Compound & Symmetry & System & experiment & Theory & Remark & Result \\
\hline
YNbO$_{4}$ & C2/m & - & - & HSE06+BSE & - & lowest direct exciton binding energy 1.136 eV; E$_{opt}$ (first bright exciton) 4.417 eV; n$_{BSE}$(589 nm) 2.117 \\
HfTaNbC$_{3}$ & P3m1 & - & - & DFT-PBEsol & without LO-TO splitting & maximum zone-center phonon frequency (no LO-TO splitting) 657 cm⁻¹ \\
SrFeOsO$_{6}$ & P312 & - & - & LDA+U & doubtful & atomic volume 13.2 Å³/atom \\
HgCd$_{3}$S$_{2}$Se$_{2}$ & Pmm2 & - & - & BLYP & doubtful: the gap is so narrow that the bands may be inverted & electron band mass 0.03 m_0 \\
Cd$_{3}$ZnTeS$_{3}$ & Pmm2 & - & - & DFT-HSE06 & - & ω$_{max}$(Γ) of the simulation cell 285.8 cm⁻¹; E$_{mix}$ (ref. Cd$_{3}$ZnS$_{4}$ and Cd$_{3}$ZnTe$_{4}$, both Pmm2) 23.54 meV per atom \\
In$_{3}$AlSe$_{6}$ & R3 & +1.5% biaxial strain in the (0001) plane & - & rev-vdW-DF2 & - & density of states N(E) averaged over approximately E$_{F}$ ± 0.2 eV 0.137 states/eV per atom \\
α-CF4 & C2/c & at 1 GPa & - & DD-r2SCANH & - & computed direct gap E$_{g}$,dir 17.34 eV \\
SnGeN$_{2}$ & I$\bar{4}$2d & - & - & BEEF-vdW & - & ΔH$_{f}$ 0.36 eV per atom \\
Ti$_{2}$Ru$_{3}$Al & P4/mmm & - & - & DFT-PBEsol & - & minimum optical phonon frequency ω$_{min}$ at the Γ point (imaginary modes negative) 115.7 cm⁻¹ \\
Ge4SnSSe4 & R3m & - & - & DFT-PBEsol & without LO-TO splitting & maximum zone-center phonon frequency (no LO-TO splitting) 229 cm⁻¹ \\
MgCd$_{4}$TeS$_{4}$ & Imm2 & - & - & BEEF-vdW & - & E$_{mix}$ (ref. MgCd$_{4}$Te$_{5}$ and MgCd$_{4}$S$_{5}$, both Imm2) 39.04 meV per atom \\
Co$_{2}$Ir$_{2}$Ni & Cm & - & - & DFT-r2SCAN & - & avg. distance from Ir to its 12 NNs 2.600 Å; avg. distance from Co to its 12 NNs 2.593 Å \\
LaCo$_{2}$B$_{2}$ & I4/mmm & at 3 GPa & LaCo2B2 (I4/mmm) at ambient pressure: band gap 0 eV (metallic, no gap) & optB88-vdW & - & computed VBM–CBM gap 0.00 eV \\
LaTiTaO$_{6}$ & P$\bar{3}$1c & +0.5% biaxial strain in the (0001) plane & - & PET-OMAD-S (machine-learned potential) & - & atomic volume 13.5 Å³/atom \\
Mg5ZnO6 & R32 & +1% biaxial strain in the (0001) plane & - & DFT-r2SCAN & - & computed VBM–CBM gap 3.29 eV \\
Cd$_{2}$Sn$_{2}$PAs$_{3}$ & C2 & - & - & SOGGA & without LO-TO splitting & maximum zone-center phonon frequency (no LO-TO splitting) 319 cm⁻¹ \\